Simulation summary

r²SCAN gives tetragonal KYNi3As3O (space group P4/nmm, #129) a formation energy of -1.14 eV per atom.
r²SCAN+rVV10 gives orthorhombic Li3NbO4 (space group Fmm2, #42) a formation energy of -2.60 eV per atom.
Boltzmann equation in PET-MAD, on a structure that the potential relaxed and DFT didn't gives tetragonal YVO4 (space group I41/amd, #141) (temperature: 300, grain: 20) a mean lattice thermal conductivity at 300 K by the Boltzmann equation in a learned potential of 9.34 W/(m K), a lattice thermal conductivity in its best direction at 300 K by the Boltzmann equation in a learned potential of 13.19 W/(m K), a lattice thermal conductivity in its worst direction at 300 K by the Boltzmann equation in a learned potential of 7.41 W/(m K), a ratio of the best direction's lattice thermal conductivity to the worst's at 300 K by the Boltzmann equation in a learned potential of 1.78, a mean lattice thermal conductivity with one isotope of each element at 300 K by the Boltzmann equation in a learned potential of 9.36 W/(m K) and a mean width of the phonons, as a share of their frequency, at 300 K by the Boltzmann equation in a learned potential of 1.7 %. Measurements on it find a thermal conductivity of 7 W/(m K) (single crystal, along a, undoped, approximate literature average).
r²SCAN gives tetragonal Li3SbO4 (space group I4/mmm, #139) a calculated band gap of 2.66 eV.
r²SCAN gives tetragonal MgAuIn4 (space group P4/nbm, #125) a density of 8.17 g/cm³, a cohesive energy of 2.63 eV/atom and a states at Fermi level of 0.32 per eV per atom.
r²SCAN gives tetragonal BaZn2Si2 (space group I4/mmm, #139) a net magnetic moment of 0.00 μB per atom.
r²SCAN+rVV10 predicts that Th2CPo (space group R-3m) has a formation energy of -0.82 eV per atom.
r²SCAN gives monoclinic TiNbS6 (space group Pm, #6) a formation energy of -1.03 eV per atom.
r²SCAN+rVV10 gives tetragonal TaO2 (space group P-421m, #113) a formation energy of -2.86 eV per atom.
r²SCAN, of the electrons alone, at long wavelengths gives orthorhombic K2C2O4 (space group Cmmm, #65) a refractive index of 1.523 and a birefringence of 0.193.
r²SCAN+rVV10 predicts that Zr2CS MAX phase has a net magnetic moment of 0.00 μB per atom.
r²SCAN gives rhombohedral NaIrO3 (space group R-3c, #167) a volume of 10.8 Å³ per atom.
r²SCAN+rVV10 with independent particles and HSE06's gap, where absorption reaches 1 per μm predicts that rhombohedral UO2F2 (space group R-3m, #166) (remark: 0.43 eV above the gap) has a photon energy at which absorption reaches 1 per μm of 5.43 eV.
PBEsol, for the best-conducting or the mean polarisation gives cubic MgPt2In (space group Fm-3m, #225) (wavelength: 633, thickness: 10) (remark: above a zero of ε1 at 4.06 eV that is too damped to count) an energy of the lowest plasmon for the best-conducting or the mean polarisation of 14.29 eV.
r²SCAN predicts that orthorhombic ThOsGe2 (space group Cmcm, #63) has a net magnetic moment of 0.00 μB per atom.
a learned potential, at 300 K with vibrations, on a structure that the potential relaxed and DFT didn't predicts that tetragonal MoCu2Al4 (space group I4/mmm, #139) has a volume at 300 K with vibrations by a learned potential of 15.46 Å³ per atom.
r²SCAN, of the electrons alone gives LiICl4 (space group P-1) a birefringence of 0.657 and a refractive index of 2.034.
Boltzmann equation in r²SCAN gives LuAlCO (space group P63mc) (temperature: 300) a mean lattice thermal conductivity in r2SCAN at 300 K of 21.8 W/(m K).
r²SCAN predicts that orthorhombic K4AgGaS4 (space group I222, #23) has a net magnetic moment of 0.00 μB per atom.
HSE06 predicts that monoclinic BaPtH4 (space group C2/c, #15) has a calculated least direct gap of 3.89 eV.
HSE06 gives monoclinic Sc2Br5Cl (space group Cm, #8) a calculated least direct gap of 4.17 eV.
optB86b-vdW predicts that orthorhombic SnO (space group Pnma, #62) has a volume of 19.0 Å³ per atom. When SnO (P4/nmm) is measured, the volume is 17.46 Å³/atom (diffraction).
r²SCAN, for the best-conducting or the mean polarisation predicts that trigonal Tl5O2 (space group P-3m1, #164) has an energy of the lowest plasmon for the best-conducting or the mean polarisation of 10.69 eV.
PBEsol gives Hf2MoTc (space group Fm-3m) a resistivity at 300 K of 14.3 μΩ cm.